BaCaZnP₂ [Cmc2₁] by r2SCAN+rVV10 → elastic shear modulus 34.6 GPa, Young's modulus E 85.6 GPa, negative ratio of transverse to axial strain 0.24, theoretical density 4.13 g/cm^3, bulk modulus (K) 52.6 GPa, universal anisotropy index A^U 0.45
Ba3AlO4F [Pnma] by r²SCAN → elastic shear modulus 37.5 GPa, Young's modulus E 97.5 GPa, negative ratio of transverse to axial strain 0.30, theoretical density 5.62 g/cm^3, bulk modulus (K) 79.6 GPa, universal anisotropy index A^U 0.15
La₂Mg₅Ag₅ [Pmmm] by r²SCAN → elastic shear modulus 25.3 GPa, Young's modulus E 66.4 GPa, negative ratio of transverse to axial strain 0.31, theoretical density 5.75 g/cm^3, bulk modulus (K) 58.3 GPa, universal anisotropy index A^U 0.19
ZnNi₂O₃(O₂) [C2/m] by r2SCAN+U → elastic shear modulus 23.6 GPa, Young's modulus E 60.5 GPa, negative ratio of transverse to axial strain 0.28, theoretical density 4.22 g/cm^3, bulk modulus (K) 18.2 GPa, universal anisotropy index A^U 14
Ho₅Ni₂Sb [I4/mcm] by r²SCAN → elastic shear modulus 25.7 GPa, Young's modulus E 68.6 GPa, negative ratio of transverse to axial strain 0.34, theoretical density 9.36 g/cm^3, bulk modulus (K) 70.0 GPa, universal anisotropy index A^U 0.71
Sr₃Ni₂Zn₂As₄ [P-3m1] by r²SCAN → elastic shear modulus 38.5 GPa, Young's modulus E 97.3 GPa, negative ratio of transverse to axial strain 0.26, theoretical density 5.60 g/cm^3, bulk modulus (K) 67.7 GPa, universal anisotropy index A^U 0.20
Ba2TaSe2S2 [I4/mmm] by r2SCAN+rVV10 → elastic shear modulus 33.4 GPa, Young's modulus E 85.5 GPa, negative ratio of transverse to axial strain 0.28, theoretical density 5.96 g/cm^3, bulk modulus (K) 63.9 GPa, universal anisotropy index A^U 0.89
In₃SnSe₄ [I4/mmm] by r2SCAN+rVV10 → elastic shear modulus 18.3 GPa, Young's modulus E 49.7 GPa, negative ratio of transverse to axial strain 0.36, theoretical density 6.39 g/cm^3, bulk modulus (K) 58.9 GPa, universal anisotropy index A^U 0.56
Ni₃AuSi₆ [R-3m] by r²SCAN → elastic shear modulus 64.9 GPa, Young's modulus E 172 GPa, negative ratio of transverse to axial strain 0.33, theoretical density 6.59 g/cm^3, bulk modulus (K) 165 GPa, universal anisotropy index A^U 1.1
MnSnO₄ [I-4m2] by r2SCAN+U → elastic shear modulus 60.9 GPa, Young's modulus E 163 GPa, negative ratio of transverse to axial strain 0.34, theoretical density 5.46 g/cm^3, bulk modulus (K) 170 GPa, universal anisotropy index A^U 1.2
Y₂Co [C2/m] by r²SCAN → elastic shear modulus 27.8 GPa, Young's modulus E 70.3 GPa, negative ratio of transverse to axial strain 0.26, theoretical density 5.24 g/cm^3, bulk modulus (K) 48.5 GPa, universal anisotropy index A^U 0.16
Mg₄Ag₃Ga [P4/mmm] by r²SCAN → elastic shear modulus 26.6 GPa, Young's modulus E 70.4 GPa, negative ratio of transverse to axial strain 0.32, theoretical density 5.61 g/cm^3, bulk modulus (K) 66.3 GPa, universal anisotropy index A^U 4.2
rock-salt InAs [Fm-3m] by r²SCAN → elastic shear modulus 32.6 GPa, Young's modulus E 85.1 GPa, negative ratio of transverse to axial strain 0.30, theoretical density 6.86 g/cm^3, bulk modulus (K) 72.1 GPa, universal anisotropy index A^U 1.0; vs observed: bulk modulus = 40.6 GPa (6-coordinate, high-pressure phase); InAs (F-43m): shear modulus = 29.5 GPa (isotropic average of measured elastic constants), Young's modulus = 74 GPa, Poisson's ratio = 0.3; InAs (sphalerite, F-43m): density = 5.66 g/cm³
Ta2Ga [I4/mcm] by r²SCAN → elastic shear modulus 132 GPa, Young's modulus E 325 GPa, negative ratio of transverse to axial strain 0.23, theoretical density 14.3 g/cm^3, bulk modulus (K) 204 GPa, universal anisotropy index A^U 0.20
LaNiSi [I4₁md] by r²SCAN → elastic shear modulus 34.2 GPa, Young's modulus E 91.8 GPa, negative ratio of transverse to axial strain 0.34, theoretical density 6.11 g/cm^3, bulk modulus (K) 96.6 GPa, universal anisotropy index A^U 0.12
Sr₂Pt₆SiP [R-3m] by r²SCAN → elastic shear modulus 37.9 GPa, Young's modulus E 104 GPa, negative ratio of transverse to axial strain 0.37, theoretical density 11.8 g/cm^3, bulk modulus (K) 137 GPa, universal anisotropy index A^U 0.54
FeOF [P2₁/c] by r2SCAN+U → elastic shear modulus 49.1 GPa, Young's modulus E 130 GPa, negative ratio of transverse to axial strain 0.33, theoretical density 4.58 g/cm^3, bulk modulus (K) 118 GPa, universal anisotropy index A^U 0.93; vs observed: FeOF (rutile, P42/mnm): density = 4.56 g/cm³ (X-ray density, X-ray cell)
Ca₅NbN₅ [Cm] by r²SCAN → elastic shear modulus 42.2 GPa, Young's modulus E 110 GPa, negative ratio of transverse to axial strain 0.30, theoretical density 3.36 g/cm^3, bulk modulus (K) 92.4 GPa, universal anisotropy index A^U 0.41
Nb2RuPdSn2 [I-42d] by r²SCAN → elastic shear modulus 65.0 GPa, Young's modulus E 172 GPa, negative ratio of transverse to axial strain 0.32, theoretical density 8.80 g/cm^3, bulk modulus (K) 161 GPa, universal anisotropy index A^U 0.02
Rh₃GeB [P4/mbm] by r²SCAN → elastic shear modulus 77.2 GPa, Young's modulus E 208 GPa, negative ratio of transverse to axial strain 0.35, theoretical density 9.99 g/cm^3, bulk modulus (K) 226 GPa, universal anisotropy index A^U 0.72
Sc₂CoAl₃ [P6₃/mmc] by r²SCAN → elastic shear modulus 87.5 GPa, Young's modulus E 207 GPa, negative ratio of transverse to axial strain 0.18, theoretical density 3.85 g/cm^3, bulk modulus (K) 109 GPa, universal anisotropy index A^U 0.03
CoPd6Ag [P4/mmm] by r²SCAN → elastic shear modulus 46.9 GPa, Young's modulus E 129 GPa, negative ratio of transverse to axial strain 0.37, theoretical density 11.2 g/cm^3, bulk modulus (K) 166 GPa, universal anisotropy index A^U 1.6
ZnHfTeO₆ [P-31c] by r²SCAN → elastic shear modulus 49.0 GPa, Young's modulus E 131 GPa, negative ratio of transverse to axial strain 0.34, theoretical density 7.28 g/cm^3, bulk modulus (K) 128 GPa, universal anisotropy index A^U 1.6
SrPt [Cmcm] by r²SCAN → elastic shear modulus 25.5 GPa, Young's modulus E 66.3 GPa, negative ratio of transverse to axial strain 0.30, theoretical density 8.88 g/cm^3, bulk modulus (K) 53.6 GPa, universal anisotropy index A^U 0.26
La₂Rh₄Ge₃As [P-4m2] by r²SCAN → elastic shear modulus 53.0 GPa, Young's modulus E 141 GPa, negative ratio of transverse to axial strain 0.33, theoretical density 8.75 g/cm^3, bulk modulus (K) 140 GPa, universal anisotropy index A^U 0.13
Ca₂Ag₃Zn₄In [P-4m2] by r²SCAN → elastic shear modulus 8.4 GPa, Young's modulus E 24.2 GPa, negative ratio of transverse to axial strain 0.44, theoretical density 6.26 g/cm^3, bulk modulus (K) 61.6 GPa, universal anisotropy index A^U 15
LaAu₂Ga₂ [I4/mmm] by r²SCAN → elastic shear modulus 29.0 GPa, Young's modulus E 79.4 GPa, negative ratio of transverse to axial strain 0.37, theoretical density 10.6 g/cm^3, bulk modulus (K) 100 GPa, universal anisotropy index A^U 1.4
PtAg₈ [I4/mmm] by r²SCAN → elastic shear modulus 35.6 GPa, Young's modulus E 96.9 GPa, negative ratio of transverse to axial strain 0.36, theoretical density 11.5 g/cm^3, bulk modulus (K) 117 GPa, universal anisotropy index A^U 1.2
Y₃Mg₃AgAu₂ [P-62m] by r²SCAN → elastic shear modulus 25.9 GPa, Young's modulus E 69.3 GPa, negative ratio of transverse to axial strain 0.34, theoretical density 6.79 g/cm^3, bulk modulus (K) 72.0 GPa, universal anisotropy index A^U 0.90
Ba₂Mo₂N₅ [C2/m] by r²SCAN → elastic shear modulus 49.2 GPa, Young's modulus E 126 GPa, negative ratio of transverse to axial strain 0.28, theoretical density 5.90 g/cm^3, bulk modulus (K) 89.7 GPa, universal anisotropy index A^U 1.0
Pd₃CuAg₂ [P-3m1] by r²SCAN → elastic shear modulus 51.5 GPa, Young's modulus E 139 GPa, negative ratio of transverse to axial strain 0.35, theoretical density 11 g/cm^3, bulk modulus (K) 151 GPa, universal anisotropy index A^U 1.1
RbNdTe₄ [P4/nbm] by r2SCAN+rVV10 → elastic shear modulus 18.2 GPa, Young's modulus E 45.4 GPa, negative ratio of transverse to axial strain 0.24, theoretical density 5.65 g/cm^3, bulk modulus (K) 27.8 GPa, universal anisotropy index A^U 1.2